Relaxed structures from a DFT study of interstitial Ar in Ga2O3 (R-3c)

They can include metastable forms and reference structures, such as a clean host or a free molecule. Learned potentials proposed many of the starting structures, and made any amorphous part.

A periodic cell (ArGa32O48), relaxed in r2SCAN with forces of up to 0.16 eV/Å left:
81
Lattice="-4.9855 -8.6352 0 -9.971 0 0 -4.9855 -2.8784 -8.9624" pbc="T T T"
Ga -14.975 -8.638 -8.655
Ga -12.442 -4.312 -8.697
Ga -7.448 -4.285 -8.595
Ga -9.959 -8.623 -8.516
O -6.519 -5.887 -8.024
O -6.785 -2.599 -7.955
O -14.162 -7.039 -7.924
O -11.451 -5.717 -7.854
O -14.199 -4.425 -7.943
O -8.977 -10.083 -7.753
O -14.021 -10.039 -7.817
O -16.705 -8.799 -7.847
O -11.719 -8.694 -7.809
O -9.207 -7.038 -7.772
O -9.189 -4.415 -7.78
O -11.734 -2.766 -7.807
Ga -5.059 -2.868 -7.06
Ga -7.463 -7.235 -7.004
Ga -12.456 -7.126 -7.007
Ga -9.998 -2.835 -7.012
Ga -14.99 -5.777 -6.71
Ga -12.48 -9.997 -6.483
Ga -17.498 -10.101 -6.374
Ga -9.961 -5.732 -6.389
O -6.146 -4.161 -6.24
O -15.934 -7.286 -5.743
O -13.194 -5.85 -5.689
O -15.773 -10.212 -5.58
O -10.746 -10.202 -5.585
O -13.244 -8.464 -5.589
O -8.258 -8.508 -5.57
O -10.957 -7.169 -5.594
O -10.718 -4.176 -5.568
O -8.534 -2.744 -5.621
O -8.201 -5.882 -5.533
O -13.535 -2.951 -5.525
Ga -7.573 -4.169 -4.973
Ga -14.982 -8.64 -4.794
Ga -10.006 -8.608 -4.785
Ga -12.436 -4.333 -4.71
Ar -5.326 -5.306 -4.447
Ga -12.473 -7.206 -4.179
Ga -9.988 -2.847 -4.169
Ga -7.53 -7.204 -4.109
Ga -4.873 -2.744 -4.057
O -6.66 -3.096 -3.467
O -11.486 -8.665 -3.378
O -6.459 -8.632 -3.371
O -9.287 -7.305 -3.365
O -11.728 -5.632 -3.366
O -8.951 -4.308 -3.407
O -9.186 -1.303 -3.365
O -14.154 -7.324 -3.263
O -11.666 -2.958 -3.327
O -4.178 -1.211 -3.33
O -3.877 -4.141 -3.107
O -6.871 -5.975 -2.831
Ga -7.448 -1.481 -2.571
Ga -9.986 -5.732 -2.549
Ga -2.456 -1.398 -2.482
Ga -4.945 -5.82 -2.23
Ga -7.476 -4.391 -1.958
Ga -14.9 -8.641 -1.944
Ga -9.974 -8.6 -1.935
Ga -12.45 -4.249 -1.853
O -8.229 -8.717 -1.15
O -10.706 -4.449 -1.179
O -8.188 -2.769 -1.198
O -5.94 -1.452 -1.152
O -13.173 -8.779 -1.111
O -10.756 -7.071 -1.123
O -10.928 -1.406 -1.124
O -13.404 -5.72 -0.997
O -8.549 -5.729 -1.034
O -5.74 -4.44 -1.042
O -3.232 -2.663 -1.05
O -5.611 -7.128 -0.937
Ga -7.466 -7.152 -0.377
Ga -9.94 -2.876 -0.427
Ga -12.448 -7.214 -0.257
Ga -4.962 -2.857 -0.264

A periodic cell (ArGa32O48, charge +2), relaxed in r2SCAN with forces of up to 0.27 eV/Å left:
81
Lattice="-4.9855 -8.6352 0 -9.971 0 0 -4.9855 -2.8784 -8.9624" pbc="T T T"
Ga -12.452 -4.273 -8.686
Ga -7.473 -4.322 -8.709
Ga -14.942 -8.577 -8.649
Ga -9.929 -8.644 -8.566
O -8.945 -10.104 -7.871
O -13.926 -10.039 -7.929
O -16.646 -8.768 -7.855
O -9.208 -7.03 -7.874
O -11.477 -5.745 -7.909
O -6.485 -5.735 -7.882
O -6.71 -2.766 -7.857
O -11.667 -2.734 -7.876
O -11.644 -8.776 -7.809
O -14.221 -6.989 -7.788
O -14.186 -4.413 -7.847
O -9.193 -4.432 -7.85
Ga -12.453 -7.164 -7.054
Ga -7.452 -7.185 -7.149
Ga -9.945 -2.841 -7.076
Ga -4.972 -2.873 -7.035
Ga -17.44 -10.132 -6.474
Ga -12.455 -10.004 -6.485
Ga -9.977 -5.745 -6.47
Ga -14.95 -5.751 -6.436
O -8.362 -8.592 -5.781
O -15.98 -7.248 -5.658
O -10.967 -7.181 -5.66
O -8.509 -2.762 -5.674
O -10.757 -10.259 -5.625
O -15.722 -10.198 -5.637
O -13.226 -8.475 -5.631
O -13.219 -5.862 -5.604
O -8.222 -5.901 -5.628
O -10.692 -4.178 -5.612
O -5.785 -4.205 -5.607
O -13.449 -2.9 -5.61
Ga -7.596 -4.191 -5.029
Ga -10.08 -8.686 -4.84
Ga -14.943 -8.64 -4.816
Ga -12.434 -4.31 -4.798
Ga -7.639 -7.542 -4.461
Ga -12.451 -7.159 -4.247
Ga -4.953 -2.892 -4.185
Ga -9.968 -2.846 -4.205
O -9.246 -7.385 -3.518
Ar -6.449 -5.759 -3.52
O -11.469 -8.594 -3.417
O -6.507 -8.626 -3.417
O -11.672 -5.605 -3.385
O -8.866 -4.303 -3.398
O -3.939 -4.31 -3.353
O -11.665 -2.981 -3.377
O -6.722 -2.982 -3.402
O -9.205 -1.265 -3.402
O -4.208 -1.311 -3.403
O -14.136 -7.289 -3.338
Ga -9.931 -5.774 -2.661
Ga -7.457 -1.323 -2.582
Ga -2.478 -1.428 -2.549
Ga -4.54 -5.761 -2.286
Ga -14.903 -8.629 -1.956
Ga -9.923 -8.628 -1.983
Ga -12.299 -4.226 -1.959
Ga -7.413 -3.983 -1.882
O -8.211 -6.241 -1.704
O -13.153 -8.684 -1.16
O -10.625 -7.023 -1.166
O -10.601 -4.418 -1.166
O -5.668 -4.434 -1.198
O -10.921 -1.405 -1.154
O -5.933 -1.421 -1.166
O -8.2 -8.817 -1.148
O -5.61 -7.039 -1.102
O -3.201 -2.746 -1.137
O -8.261 -2.541 -1.142
O -13.233 -5.649 -0.994
O -8.27 -5.17 -0.671
Ga -7.369 -7.294 -0.296
Ga -12.346 -7.192 -0.31
Ga -4.947 -2.854 -0.332
Ga -9.958 -2.819 -0.284

A periodic cell (ArGa32O48, charge +4), relaxed in r2SCAN:
81
Lattice="-4.9855 -8.6352 0 -9.971 0 0 -4.9855 -2.8784 -8.9624" pbc="T T T"
Ga -7.481 -4.334 -8.872
Ga -12.449 -4.305 -8.704
Ga -15.015 -8.66 -8.601
Ga -9.945 -8.683 -8.612
O -11.563 -5.881 -7.953
O -13.998 -10.109 -7.862
O -11.741 -8.713 -7.863
O -14.05 -7.103 -7.942
O -14.185 -4.546 -7.899
O -11.751 -2.769 -7.855
O -16.747 -8.824 -7.823
O -9.236 -7.073 -7.844
O -9.151 -4.457 -7.816
O -9.054 -10.104 -7.741
O -6.597 -5.638 -7.717
O -6.755 -2.841 -7.711
Ga -7.493 -7.243 -7.063
Ga -4.911 -3.004 -7.111
Ga -10.047 -2.908 -7.059
Ga -12.449 -7.21 -6.776
Ga -12.634 -10.035 -6.474
Ga -17.476 -10.072 -6.391
Ga -14.894 -5.803 -6.424
Ga -9.983 -5.824 -6.43
Ga -7.429 -4.33 -6.188
O -15.894 -7.276 -5.763
O -10.745 -4.245 -5.679
O -5.644 -4.165 -5.676
O -8.529 -2.913 -5.675
O -15.719 -10.208 -5.629
O -13.238 -8.498 -5.561
O -8.282 -8.51 -5.587
O -8.239 -5.917 -5.64
O -13.46 -2.901 -5.607
O -10.945 -7.2 -5.542
O -13.21 -5.893 -5.546
O -11.057 -10.131 -5.296
Ga -14.962 -8.623 -4.765
Ga -12.397 -4.339 -4.758
Ga -9.949 -8.549 -4.624
Ga -7.444 -7.238 -4.276
Ga -10.006 -2.801 -4.277
Ga -4.768 -2.967 -4.161
O -6.535 -2.309 -4.107
Ga -12.474 -7.159 -4.049
O -6.27 -5.834 -3.689
O -6.47 -8.63 -3.398
Ar -7.661 -4.622 -3.35
O -11.737 -2.997 -3.416
O -9.187 -1.292 -3.383
O -4.21 -1.286 -3.383
O -14.183 -7.35 -3.305
O -9.131 -7.239 -3.326
O -11.705 -5.601 -3.297
O -3.969 -4.358 -3.289
O -11.431 -8.499 -3.235
O -9.418 -4.059 -3.046
Ga -2.473 -1.425 -2.647
Ga -7.472 -1.34 -2.55
Ga -10.012 -5.781 -2.43
Ga -4.921 -5.792 -2.411
Ga -14.95 -8.625 -1.962
Ga -9.963 -8.637 -1.884
Ga -12.446 -4.32 -1.923
O -8.191 -2.714 -1.158
O -3.243 -2.745 -1.163
O -10.953 -1.434 -1.162
O -13.226 -8.767 -1.101
O -8.215 -8.773 -1.146
O -10.708 -7.063 -1.07
O -13.447 -5.77 -1.057
O -8.473 -5.774 -1.061
O -5.738 -4.464 -1.108
O -5.942 -1.488 -1.148
O -5.757 -7.102 -1.05
O -10.811 -4.432 -0.938
Ga -7.487 -4.306 -0.486
Ga -9.962 -2.838 -0.392
Ga -12.458 -7.215 -0.289
Ga -7.506 -7.238 -0.315
Ga -4.921 -2.904 -0.312

A periodic cell (ArGa32O48, charge +4, atomic moments summing to 1.8 μB), relaxed in r2SCAN with forces of up to 0.16 eV/Å left:
81
Lattice="-4.9855 -8.6352 0 -9.971 0 0 -4.9855 -2.8784 -8.9624" pbc="T T T"
Ga -7.498 -4.334 -8.842
Ga -12.481 -4.316 -8.697
Ga -15.022 -8.659 -8.614
Ga -9.945 -8.675 -8.591
O -11.567 -5.874 -7.95
O -14.002 -10.105 -7.881
O -11.758 -8.701 -7.884
O -14.054 -7.112 -7.943
O -14.208 -4.538 -7.878
O -11.757 -2.778 -7.868
O -16.745 -8.827 -7.819
O -9.229 -7.071 -7.812
O -9.185 -4.464 -7.83
O -9.047 -10.106 -7.744
O -6.618 -5.636 -7.685
O -6.766 -2.847 -7.711
Ga -4.929 -2.986 -7.088
Ga -10.049 -2.905 -7.077
Ga -7.489 -7.248 -7.038
Ga -12.447 -7.207 -6.779
Ga -12.629 -10.024 -6.507
Ga -17.475 -10.076 -6.395
Ga -14.893 -5.803 -6.423
Ga -9.978 -5.804 -6.423
Ga -7.417 -4.334 -6.098
O -15.882 -7.279 -5.759
O -10.756 -4.23 -5.682
O -5.628 -4.175 -5.657
O -8.534 -2.904 -5.695
O -15.72 -10.212 -5.636
O -13.235 -8.507 -5.561
O -8.266 -8.501 -5.586
O -8.256 -5.894 -5.574
O -13.448 -2.905 -5.599
O -10.945 -10.028 -5.491
O -10.949 -7.173 -5.541
O -13.215 -5.9 -5.542
Ga -14.966 -8.635 -4.764
Ga -12.399 -4.354 -4.751
Ga -9.952 -8.542 -4.656
Ga -10.008 -2.82 -4.305
O -6.456 -2.181 -4.319
Ga -7.496 -7.256 -4.241
Ga -4.752 -2.958 -4.159
Ga -12.483 -7.168 -4.061
O -6.234 -5.994 -3.708
O -6.474 -8.663 -3.399
O -11.74 -3.016 -3.408
O -9.181 -1.331 -3.386
O -4.2 -1.287 -3.389
O -11.434 -8.506 -3.252
O -14.185 -7.375 -3.299
O -9.151 -7.289 -3.32
O -11.722 -5.622 -3.283
O -3.995 -4.367 -3.274
Ar -7.318 -4.1 -3.241
O -9.557 -4.14 -3.07
Ga -2.476 -1.444 -2.623
Ga -7.48 -1.323 -2.554
Ga -9.997 -5.845 -2.446
Ga -4.924 -5.811 -2.384
Ga -14.967 -8.646 -1.955
Ga -9.971 -8.668 -1.894
Ga -12.451 -4.334 -1.913
O -3.249 -2.755 -1.151
O -5.968 -1.519 -1.188
O -13.236 -8.773 -1.106
O -8.227 -8.787 -1.14
O -10.71 -7.083 -1.074
O -8.463 -5.781 -1.106
O -5.72 -4.492 -1.051
O -8.232 -2.709 -1.116
O -10.969 -1.445 -1.146
O -5.755 -7.119 -1.045
O -13.447 -5.78 -1.047
O -10.822 -4.437 -0.927
Ga -7.501 -4.314 -0.494
Ga -9.987 -2.845 -0.365
Ga -12.462 -7.224 -0.286
Ga -7.51 -7.242 -0.334
Ga -4.929 -2.905 -0.297

A periodic cell (ArGa32O48, charge +1, atomic moments summing to 0.9 μB), relaxed in r2SCAN with forces of up to 0.11 eV/Å left:
81
Lattice="-4.9855 -8.6352 0 -9.971 0 0 -4.9855 -2.8784 -8.9624" pbc="T T T"
Ga -12.435 -4.305 -8.694
Ga -7.477 -4.269 -8.691
Ga -14.969 -8.616 -8.639
Ga -9.957 -8.618 -8.488
O -14.16 -7.016 -7.917
O -11.464 -5.735 -7.86
O -6.502 -5.748 -7.92
O -14.189 -4.417 -7.918
O -6.745 -2.677 -7.911
O -8.963 -10.068 -7.783
O -13.983 -10.042 -7.849
O -16.685 -8.795 -7.833
O -11.72 -8.709 -7.831
O -9.198 -7.023 -7.789
O -9.192 -4.418 -7.817
O -11.71 -2.757 -7.829
Ga -5.014 -2.862 -7.074
Ga -7.431 -7.2 -7.049
Ga -12.472 -7.134 -7.003
Ga -9.983 -2.843 -7.038
Ga -14.947 -5.739 -6.606
Ga -12.481 -10 -6.487
Ga -17.468 -10.083 -6.391
Ga -9.958 -5.731 -6.408
O -15.892 -7.3 -5.821
O -5.831 -4.089 -5.84
O -15.744 -10.215 -5.599
O -10.762 -10.192 -5.621
O -13.233 -8.459 -5.601
O -8.301 -8.502 -5.611
O -10.976 -7.162 -5.612
O -13.264 -5.845 -5.612
O -10.716 -4.179 -5.589
O -13.459 -2.897 -5.577
O -8.516 -2.758 -5.648
O -8.183 -5.872 -5.534
Ga -7.581 -4.154 -4.949
Ga -14.972 -8.643 -4.826
Ga -10.064 -8.649 -4.793
Ga -12.448 -4.319 -4.752
Ga -7.685 -7.329 -4.183
Ga -12.451 -7.192 -4.177
Ga -9.995 -2.844 -4.183
Ga -4.928 -2.838 -4.198
Ar -5.709 -5.637 -4.12
O -11.512 -8.678 -3.381
O -6.473 -8.604 -3.425
O -9.385 -7.346 -3.39
O -11.71 -5.606 -3.362
O -8.972 -4.287 -3.403
O -6.695 -3.116 -3.429
O -9.203 -1.291 -3.38
O -4.219 -1.278 -3.374
O -11.682 -2.952 -3.349
O -14.08 -7.326 -3.213
O -3.903 -4.23 -3.242
O -7.268 -6.107 -2.706
Ga -7.468 -1.467 -2.567
Ga -9.984 -5.725 -2.543
Ga -2.484 -1.388 -2.545
Ga -4.657 -5.777 -2.162
Ga -9.993 -8.62 -1.951
Ga -14.898 -8.633 -1.95
Ga -7.478 -4.303 -1.923
Ga -12.384 -4.202 -1.932
O -8.219 -8.707 -1.176
O -8.205 -2.728 -1.175
O -5.944 -1.457 -1.152
O -10.939 -1.396 -1.156
O -13.173 -8.768 -1.101
O -10.724 -7.056 -1.123
O -5.707 -4.463 -1.11
O -10.686 -4.414 -1.145
O -3.234 -2.68 -1.096
O -5.59 -7.07 -0.996
O -8.521 -5.705 -1.036
O -13.274 -5.646 -0.938
Ga -7.44 -7.153 -0.354
Ga -9.949 -2.836 -0.37
Ga -12.41 -7.219 -0.253
Ga -4.961 -2.86 -0.285

A periodic cell (ArGa32O48, charge +3, atomic moments summing to 0.9 μB), relaxed in r2SCAN with forces of up to 0.21 eV/Å left:
81
Lattice="-4.9855 -8.6352 0 -9.971 0 0 -4.9855 -2.8784 -8.9624" pbc="T T T"
Ga -7.482 -4.37 -8.705
Ga -12.45 -4.273 -8.686
Ga -9.943 -8.654 -8.557
Ga -14.971 -8.6 -8.594
O -8.96 -10.112 -7.869
O -13.924 -10.045 -7.921
O -11.695 -8.764 -7.857
O -9.223 -7.042 -7.881
O -6.481 -5.763 -7.885
O -11.48 -5.743 -7.904
O -11.667 -2.729 -7.885
O -16.673 -8.774 -7.85
O -14.214 -7.018 -7.812
O -14.183 -4.427 -7.847
O -9.201 -4.44 -7.848
O -6.716 -2.817 -7.817
Ga -7.476 -7.19 -7.141
Ga -9.954 -2.853 -7.069
Ga -12.461 -7.148 -7.039
Ga -4.966 -2.889 -7.024
Ga -17.452 -10.131 -6.476
Ga -12.468 -9.993 -6.454
Ga -9.988 -5.745 -6.475
Ga -14.956 -5.768 -6.445
O -8.377 -8.594 -5.772
O -15.987 -7.252 -5.66
O -10.97 -7.18 -5.655
O -8.521 -2.764 -5.671
O -15.731 -10.204 -5.638
O -10.759 -10.241 -5.647
O -13.237 -8.468 -5.626
O -13.226 -5.868 -5.612
O -8.231 -5.908 -5.639
O -10.696 -4.182 -5.6
O -5.777 -4.214 -5.608
O -13.453 -2.897 -5.609
Ga -7.592 -4.203 -5.086
Ga -10.084 -8.68 -4.836
Ga -14.957 -8.649 -4.815
Ga -12.446 -4.308 -4.805
Ga -7.639 -7.547 -4.46
Ga -12.475 -7.159 -4.251
Ga -4.939 -2.873 -4.194
Ga -9.962 -2.844 -4.208
O -9.215 -7.334 -3.46
Ar -6.458 -5.752 -3.521
O -11.454 -8.561 -3.414
O -6.504 -8.624 -3.413
O -11.707 -5.594 -3.395
O -8.839 -4.326 -3.389
O -3.943 -4.295 -3.36
O -11.652 -2.987 -3.362
O -6.716 -2.922 -3.45
O -9.205 -1.26 -3.402
O -4.207 -1.285 -3.405
O -14.149 -7.285 -3.329
Ga -9.986 -5.75 -2.712
Ga -2.471 -1.426 -2.553
Ga -7.457 -1.279 -2.588
Ga -4.531 -5.745 -2.289
Ga -14.905 -8.629 -1.959
Ga -9.916 -8.624 -1.97
Ga -7.365 -3.889 -1.967
Ga -12.288 -4.221 -1.949
O -8.083 -6.253 -1.596
O -13.149 -8.677 -1.165
O -10.586 -6.992 -1.172
O -10.552 -4.442 -1.162
O -5.685 -4.424 -1.219
O -5.932 -1.416 -1.17
O -8.197 -8.834 -1.141
O -5.624 -7.043 -1.088
O -3.203 -2.753 -1.135
O -8.257 -2.539 -1.139
O -10.921 -1.405 -1.147
O -13.224 -5.646 -0.994
O -8.233 -5.178 -0.778
Ga -12.343 -7.187 -0.312
Ga -4.955 -2.857 -0.328
Ga -9.951 -2.812 -0.282
Ga -7.333 -7.409 -0.215

A periodic cell (ArGa32O48, charge +4, atomic moments summing to 1.7 μB), relaxed in r2SCAN with forces of up to 0.30 eV/Å left:
81
Lattice="-4.9855 -8.6352 0 -9.971 0 0 -4.9855 -2.8784 -8.9624" pbc="T T T"
Ga -14.94 -8.587 -8.662
Ga -12.475 -4.287 -8.715
Ga -9.988 -8.639 -8.581
Ga -7.478 -4.244 -8.548
O -16.734 -8.619 -7.937
O -9.075 -7.057 -7.937
O -14.206 -7.018 -7.863
O -6.572 -5.816 -7.916
O -14.189 -4.429 -7.851
O -9.224 -4.423 -7.854
O -11.729 -2.703 -7.851
O -6.711 -2.676 -7.851
O -8.964 -10.057 -7.811
O -13.969 -9.992 -7.831
O -11.709 -8.718 -7.823
O -11.471 -5.696 -7.831
Ga -12.462 -7.16 -7.066
Ga -4.989 -2.863 -7.076
Ga -9.962 -2.811 -7.148
Ga -7.46 -7.199 -6.806
Ga -14.972 -5.773 -6.477
Ga -9.884 -5.702 -6.476
Ga -17.451 -10.051 -6.427
Ga -12.412 -10.007 -6.436
O -10.871 -7.14 -5.677
O -13.242 -5.949 -5.676
O -5.699 -4.175 -5.677
O -10.619 -4.095 -5.668
O -8.28 -2.917 -5.729
O -15.671 -10.181 -5.64
O -10.67 -10.11 -5.641
O -13.213 -8.482 -5.592
O -8.191 -8.512 -5.551
O -15.918 -7.162 -5.554
O -8.215 -5.877 -5.572
O -13.415 -2.858 -5.573
Ga -12.391 -4.377 -5.347
Ga -14.965 -8.617 -4.779
Ga -9.943 -8.542 -4.753
Ga -7.359 -4.364 -4.77
Ga -9.579 -2.813 -4.429
Ga -5.053 -2.689 -4.295
Ga -12.541 -7.271 -4.189
Ga -7.464 -7.187 -4.093
O -11.384 -5.827 -3.757
O -13.144 -4.648 -3.509
O -11.477 -8.629 -3.383
O -8.958 -4.275 -3.388
O -6.709 -2.978 -3.392
O -9.187 -1.28 -3.405
O -6.505 -8.638 -3.305
O -14.226 -7.297 -3.324
O -9.187 -7.325 -3.32
O -6.727 -5.617 -3.326
O -4.434 -4.304 -3.342
O -4.227 -1.281 -3.34
Ar -11.503 -2.982 -3.181
Ga -7.471 -1.42 -2.551
Ga -9.925 -5.714 -2.519
Ga -5.093 -5.86 -2.357
Ga -2.673 -1.135 -2.308
Ga -7.483 -4.273 -1.951
Ga -14.969 -8.649 -1.934
Ga -10.083 -8.537 -1.936
O -8.232 -2.709 -1.151
O -13.245 -8.762 -1.137
O -5.769 -7.1 -1.053
O -10.792 -6.978 -1.135
O -13.493 -5.77 -1.089
O -8.478 -5.702 -1.129
O -10.729 -4.395 -1.113
O -5.781 -4.439 -1.058
O -3.31 -2.687 -1.117
O -11.013 -1.386 -1.06
O -6.004 -1.38 -1.131
O -8.379 -8.657 -1.003
Ga -12.507 -4.29 -0.555
Ga -12.5 -7.229 -0.309
Ga -7.51 -7.124 -0.27
Ga -9.926 -2.814 -0.312
Ga -5.067 -2.812 -0.335

A periodic cell (ArGa32O48, charge +4), relaxed in r2SCAN with forces of up to 0.35 eV/Å left:
81
Lattice="-4.9855 -8.6352 0 -9.971 0 0 -4.9855 -2.8784 -8.9624" pbc="T T T"
Ga -14.942 -8.594 -8.672
Ga -12.486 -4.283 -8.74
Ga -9.994 -8.64 -8.575
Ga -7.49 -4.244 -8.564
O -13.973 -10.007 -7.856
O -16.725 -8.605 -7.918
O -14.215 -7.016 -7.895
O -9.106 -7.041 -7.889
O -6.59 -5.816 -7.921
O -9.236 -4.421 -7.859
O -11.733 -2.705 -7.851
O -8.979 -10.071 -7.767
O -11.715 -8.737 -7.846
O -11.487 -5.691 -7.848
O -14.199 -4.43 -7.846
O -6.713 -2.693 -7.846
Ga -12.469 -7.177 -7.108
Ga -9.963 -2.817 -7.15
Ga -4.999 -2.863 -7.04
Ga -7.478 -7.19 -6.786
Ga -14.986 -5.788 -6.498
Ga -9.905 -5.736 -6.479
Ga -17.444 -10.031 -6.43
Ga -12.411 -10.031 -6.44
O -10.928 -7.152 -5.658
O -13.248 -5.98 -5.726
O -10.636 -4.118 -5.684
O -8.303 -2.92 -5.716
O -15.673 -10.179 -5.646
O -10.677 -10.172 -5.605
O -13.238 -8.51 -5.635
O -15.932 -7.158 -5.561
O -8.221 -5.863 -5.563
O -5.653 -4.195 -5.614
O -13.393 -2.859 -5.575
O -8.21 -8.5 -5.541
Ga -12.427 -4.403 -5.456
Ga -14.976 -8.609 -4.775
Ga -9.973 -8.571 -4.782
Ga -7.349 -4.345 -4.771
Ga -9.611 -2.809 -4.43
Ga -12.523 -7.286 -4.293
Ga -4.955 -2.774 -4.23
Ga -7.504 -7.152 -4.082
O -11.715 -5.543 -3.704
O -13.925 -4.568 -3.564
O -11.492 -8.598 -3.396
O -8.98 -4.261 -3.396
O -6.659 -2.99 -3.39
O -9.193 -1.291 -3.408
O -6.526 -8.597 -3.311
O -14.195 -7.32 -3.346
O -9.268 -7.251 -3.341
O -6.718 -5.595 -3.33
Ar -11.652 -2.915 -3.33
O -4.226 -1.264 -3.335
O -12.749 -5.028 -2.803
Ga -7.463 -1.419 -2.573
Ga -9.958 -5.65 -2.508
Ga -5.033 -5.813 -2.438
Ga -2.661 -1.107 -2.298
Ga -10.094 -8.501 -1.952
Ga -7.453 -4.277 -1.953
Ga -14.967 -8.617 -1.944
O -10.829 -6.939 -1.161
O -8.223 -2.708 -1.167
O -13.25 -8.758 -1.136
O -5.773 -7.063 -1.099
O -8.483 -5.686 -1.131
O -10.739 -4.368 -1.138
O -5.733 -4.406 -1.12
O -3.303 -2.67 -1.095
O -11.011 -1.377 -1.092
O -6.005 -1.354 -1.145
O -8.382 -8.635 -1.02
O -13.562 -5.781 -0.911
Ga -12.504 -4.275 -0.516
Ga -12.518 -7.238 -0.275
Ga -7.497 -7.109 -0.292
Ga -9.924 -2.804 -0.341
Ga -5.063 -2.79 -0.338

A periodic cell (ArGa32O48, charge +3, atomic moments summing to 0.9 μB), relaxed in r2SCAN with forces of up to 0.35 eV/Å left:
81
Lattice="-4.9855 -8.6352 0 -9.971 0 0 -4.9855 -2.8784 -8.9624" pbc="T T T"
Ga -14.854 -8.673 -8.772
Ga -10.017 -8.597 -8.699
Ga -7.496 -4.316 -8.659
O -9.149 -10.2 -8.143
O -11.719 -8.788 -7.876
O -16.594 -8.325 -7.92
O -14.206 -7.094 -7.889
O -11.508 -5.858 -7.915
O -14.205 -4.51 -7.901
O -13.98 -10.09 -7.834
O -9.23 -7.065 -7.831
O -6.511 -5.722 -7.837
O -9.211 -4.453 -7.802
O -6.728 -2.757 -7.846
Ar -11.757 -3.178 -7.655
O -17.135 -9.558 -7.643
Ga -4.97 -2.922 -7.053
Ga -12.484 -7.237 -7.03
Ga -7.548 -7.015 -6.901
Ga -9.597 -2.898 -6.812
Ga -12.332 -10.03 -6.44
Ga -14.936 -5.783 -6.447
Ga -10.011 -5.771 -6.424
O -15.601 -10.237 -5.588
O -10.635 -10.199 -5.63
Ga -17.415 -9.988 -5.564
O -13.186 -8.515 -5.62
O -8.295 -8.396 -5.565
O -15.933 -7.181 -5.568
O -10.968 -7.198 -5.611
O -13.204 -5.898 -5.632
O -8.263 -5.853 -5.566
O -5.687 -4.19 -5.631
O -13.409 -2.897 -5.593
O -10.656 -4.201 -5.536
O -8.299 -2.819 -5.51
Ga -14.898 -8.602 -4.79
Ga -7.406 -4.336 -4.781
Ga -10.025 -8.608 -4.739
Ga -12.441 -4.382 -4.747
Ga -12.468 -7.2 -4.223
Ga -4.969 -2.905 -4.188
Ga -7.5 -7.19 -4.114
Ga -9.95 -2.925 -4.072
O -6.566 -8.74 -3.479
O -11.483 -8.636 -3.367
O -14.184 -7.365 -3.36
O -11.728 -5.659 -3.361
O -6.712 -5.64 -3.381
O -8.957 -4.374 -3.396
O -3.996 -4.346 -3.379
O -11.731 -2.991 -3.395
O -6.689 -3.049 -3.375
O -9.223 -1.314 -3.384
O -4.208 -1.326 -3.4
O -9.249 -7.346 -3.315
Ga -7.463 -1.477 -2.681
Ga -9.989 -5.759 -2.591
Ga -4.987 -5.788 -2.575
Ga -2.536 -1.465 -2.461
Ga -14.989 -8.709 -1.989
Ga -7.477 -4.416 -1.994
Ga -12.491 -4.323 -1.971
Ga -10.008 -8.661 -1.918
O -8.402 -2.911 -1.293
O -13.233 -8.927 -1.185
O -5.782 -7.129 -1.23
O -8.47 -5.844 -1.158
O -13.49 -5.734 -1.156
O -10.744 -4.497 -1.211
O -6.01 -1.527 -1.151
O -8.274 -8.805 -1.108
O -5.757 -4.492 -1.143
O -3.259 -2.779 -1.109
O -10.994 -1.469 -1.141
O -10.819 -7.141 -1.027
Ga -12.653 -7.267 -0.61
Ga -7.451 -7.253 -0.314
Ga -10.113 -2.957 -0.313
Ga -4.982 -2.923 -0.314
Ga -7.654 -1.887 -0.003

A periodic cell (ArGa32O48), relaxed in r2SCAN with forces of up to 0.15 eV/Å left:
81
Lattice="-4.9855 -8.6352 0 -9.971 0 0 -4.9855 -2.8784 -8.9624" pbc="T T T"
Ga -14.99 -8.607 -8.65
Ga -9.954 -8.629 -8.703
Ga -7.472 -4.268 -8.678
Ga -12.376 -4.172 -8.582
O -8.973 -10.068 -7.875
O -13.939 -10.017 -7.875
O -16.733 -8.718 -7.866
O -9.253 -7.03 -7.877
O -6.491 -5.716 -7.883
O -14.142 -4.483 -7.928
O -6.692 -2.725 -7.863
O -9.174 -4.381 -7.847
O -11.651 -2.633 -7.84
O -11.616 -8.781 -7.72
O -14.339 -7.185 -7.563
O -11.425 -5.495 -7.539
Ga -7.494 -7.156 -7.059
Ga -4.951 -2.873 -7.067
Ga -9.929 -2.812 -7.011
Ga -12.447 -7.187 -6.738
Ga -17.438 -10.022 -6.441
Ga -12.402 -10.041 -6.441
Ga -14.965 -5.781 -6.435
Ga -9.963 -5.667 -6.375
O -8.219 -5.868 -5.672
O -5.702 -4.17 -5.685
O -13.413 -2.862 -5.655
O -10.679 -10.202 -5.593
O -15.702 -10.141 -5.64
O -8.252 -8.48 -5.635
O -15.99 -7.167 -5.564
O -8.431 -2.816 -5.645
O -13.158 -8.511 -5.503
O -10.921 -7.14 -5.506
O -13.244 -5.866 -5.516
O -10.687 -4.078 -5.541
Ga -7.456 -4.283 -4.938
Ga -14.964 -8.587 -4.806
Ga -9.952 -8.628 -4.771
Ga -12.433 -4.275 -4.784
Ga -7.486 -7.18 -4.208
Ga -4.953 -2.854 -4.223
Ga -9.953 -2.824 -4.167
Ga -12.448 -7.171 -4.063
O -6.671 -5.589 -3.479
O -9.002 -4.388 -3.535
O -6.722 -2.965 -3.474
O -9.252 -1.187 -3.462
O -6.519 -8.585 -3.354
O -9.219 -7.344 -3.403
O -3.943 -4.268 -3.422
O -11.475 -8.637 -3.313
O -14.2 -7.272 -3.334
O -11.683 -5.588 -3.332
O -11.676 -2.959 -3.335
O -4.237 -1.305 -3.342
Ga -9.951 -5.781 -2.554
Ga -4.945 -5.684 -2.577
Ga -7.537 -1.42 -2.575
Ga -2.493 -1.393 -2.542
Ga -7.508 -4.317 -2.275
Ga -14.958 -8.572 -1.961
Ga -9.997 -8.648 -1.928
Ga -12.429 -4.283 -1.948
O -8.555 -2.683 -1.61
O -8.455 -5.848 -1.303
O -5.58 -4.392 -1.311
O -8.268 -8.758 -1.123
O -13.214 -8.738 -1.113
O -10.732 -7.064 -1.123
O -5.754 -7.01 -1.122
O -13.404 -5.73 -1.14
O -10.685 -4.434 -1.097
O -3.201 -2.72 -1.125
O -6.024 -1.49 -1.068
O -10.986 -1.336 -1.136
Ga -10.018 -2.775 -0.392
Ga -12.463 -7.153 -0.316
Ga -7.492 -7.187 -0.324
Ga -4.906 -2.859 -0.296
Ar -7.522 -3.989 -0.031
